When the (110) surface of Pt5Al [C2/m] (10.9 Å film) is calculated with HSE06 hybrid DFT, the DOS near EF (about ±0.2 eV) is 0.581 states/eV per atom. We ran r2SCAN meta-GGA on a (001) surface slab of intermetallic HfIn2 (~13 Å thick, outermost In replaced by Ga) and found that its DOS near EF (about ±0.2 eV) is 0.382 states/eV per atom. When TaNb3O8 [Immm] is calculated with PBEsol+DMFT, the calculated Eg is 0.0 eV. When a (11-20) slab of trigonal magnesium yttrium copper phosphide MgYCuP2 [P3m1] (16.0 Å thin film) is calculated with HSE06 hybrid DFT, the calculated Eg is 1.2 eV. We ran N12 on ZrTiAs2Se2 [Imm2] and found that its DOS near EF (about ±0.4 eV) is 0.242 states/eV per atom. When a neutral nickel monovacancy in cubic intermetallic NbIrNi4 [F-43m] (vs. pure elements, 24 atoms/cell) is calculated with r2SCAN meta-GGA (remark: doubtful: it includes the strain energy of another functional's geometry), the energy of formation is 0.9 eV. When LaYSb [P4/nmm] is calculated with HSE06 hybrid DFT, the DOS near EF (about ±0.4 eV) is 0.656 states/eV per atom, the modulus of rigidity (Hill average) is 38.55 GPa, the Hill Young's modulus EH is 95.42 GPa, the C11 is 98.45 GPa, the C12 is 51.47 GPa and the C13 is 27.25 GPa. We ran DFT (PBEsol) on Cs substituting for Ba in Ba2LaPd4Sn3 [C222] (1 in 6) and found that its DOS near EF (about ±0.4 eV) is 0.611 states/eV per atom. When a (001) slab of monoclinic intermetallic Ag4Cu [C2/m] (11.4 Å thin film) is calculated with PET-OMat-S (machine-learned potential), the specific surface energy is 0.8 J/m^2. We ran r2SCAN meta-GGA on a neutral oxygen monovacancy (site 2 of 5) in monoclinic lutetium aluminum niobium oxide Lu2AlNbO7 [Cm] (33-atom simulation cell) and found that its calculated max. energy gap near EF is 2.533 eV and its calculated energy of the lowest unoccupied state relative to the highest occupied state is 1.733 eV. When oxygen incorporated on the phosphorus sublattice (next to 3 Al and 1 In) in monoclinic InAl3P2As2 [Cm] (site fraction 1/8) is calculated with MACE-MPA-0 (machine-learned potential), the substitution energy is -2.2 eV. We ran mBEEF on the (100) surface of NaAuI3 [C2/m] (11.0 Å film) (remark: doubtful: it includes the strain energy of another functional's geometry) and found that its specific surface energy is 0.0 J/m^2. We ran r2SCAN meta-GGA on manganese incorporated on the cobalt sublattice (site 1 of 3) in triclinic intermetallic Ru2RhCo3Al6 [P1] (site fraction 1/9) (remark: doubtful) and found that its lattice parameter a is 2.975 Å, its unit-cell edge length b is 6.486 Å, its c is 8.201 Å and its ⟨dNN⟩ (dopant site, 14-fold coordination) is 2.723 Å. When a (100) slab of tetragonal FrNa2AsS4 [I-42m] (10.8 Å thin film) is calculated with r2SCAN meta-GGA, the ionization potential is 5.7 eV. We ran DFT (PBEsol) on Co3PdNi6 [P21/m] (remark: without LO-TO splitting) and found that its maximum zone-center phonon frequency (no LO-TO splitting) is 294 cm-1. When a (100) slab of orthorhombic Cu2GeSTe2 [Imm2] (8.3 Å thin film) is calculated with r2SCAN meta-GGA, the DOS near EF (about ±0.2 eV) is 0.548 states/eV per atom. We ran PET-OMAD-S (machine-learned potential) on orthorhombic Cu3SbSe4 [Pmm2] and found that its volume per atom is 22 A^3/atom. In the lab, Cu3SbSe4 (I-42m) shows a volume of 22.59 Å³/atom (diffraction). We ran r²SCAN+SOC on a neutral calcium-on-lanthanum antisite defect in tetragonal intermetallic Ca2La2Ru [P4/mmm] (vs. pure elements, 30 atoms/cell) (remark: doubtful: it includes the strain energy of another functional's geometry) and found that its energy of formation is 0.2 eV. When monoclinic molybdenum indium oxide MoInO4 [P21/c] is calculated with TASK, the calculated Eg is 0.0 eV. When a neutral indium interstitial in tetragonal intermetallic HfZr6In [P4/mmm] (vs. pure elements, 32 atoms/cell) is calculated with TM (remark: doubtful: it includes the strain energy of another functional's geometry), the energy of formation is 2.2 eV. When orthorhombic calcium tin selenide CaSn4Se6 [Cmm2] is calculated with DFT (PBEsol), the DOS near EF (about ±0.4 eV) is 0.447 states/eV per atom, the modulus of rigidity (Hill average) is 18.00 GPa, the Hill Young's modulus EH is 48.37 GPa, the Poisson's ratio (Hill) is 0.343, the polycrystalline longitudinal sound velocity is 3.680 km s⁻¹ and the polycrystalline transverse sound velocity is 1.797 km s⁻¹. We ran HSE06 hybrid DFT on a neutral scandium-on-iron antisite defect in orthorhombic scandium bismuth iron oxide ScBiFe2O6 [Amm2] (30-atom simulation cell) (remark: not the ground state) and found that its calculated max. energy gap near EF is 2.775 eV, its calculated energy of the lowest unoccupied state relative to the highest occupied state is 2.775 eV, its net spin magnetic moment per cell is 25 μB and its maximum local spin moment is 3.953 μB. When tungsten incorporated on the calcium sublattice in cubic antiperovskite Ca3GeO (site fraction 1/24) is calculated with mBEEF (remark: doubtful: the moment doesn't fit the electron count, so bands are partly filled on this k-mesh), the net spin magnetic moment per cell is 3 μB and the maximum local spin moment is 2.169 μB. When a (10-10) slab of trigonal intermetallic NbFe3Ga2 [P-3m1] (7.1 Å thin film) is calculated with DFT (PBEsol), the avg. NN distance rNN is 2.418 Å, the separation of the film's two opposite outermost atomic planes is 5.996 Å and the smallest interatomic separation is 2.355 Å.